Computed values

## ordered Hf0.5Ti0.5N in P-6m2
LDA results
average volume per atom: 10 Å3/atom

## SiWO5 in I4mm
LDA+U results
average volume per atom: 15 Å3/atom

## CsCl-type ScRu
r2SCAN results
average volume per atom: 16 Å3/atom
lab value: volume 16.43 Å³/atom (diffraction)

## ordered Si0.5Ge0.5 in P6_3/mmc
GFN1-xTB (tight binding) results
average volume per atom: 19 Å3/atom